Computed values

With PBE, we obtain for Nb4WCN4 (space group R3m) an average volume per atom of 10.8 A^3/atom.
With rigid-ion Morse (force field), we obtain for ordered Ge0.5Si0.5O2 (space group Cmmm) (-1.5% strain applied along the [100] axis) an average volume per atom of 8.8 A^3/atom.
With PBEsol, we obtain for WN2 (tungsten dinitride) (space group P63/mmc) an average volume per atom of 9.4 A^3/atom. Experimentally, WN2 (R-3m) has a volume of 13.18 Å³/atom (diffraction).
Calculations on spinel manganese thiochromite with PBE (remark: not the ground state) yield an average volume per atom of 18.5 A^3/atom. In experiments on it, the volume is 18.45 Å³/atom (diffraction).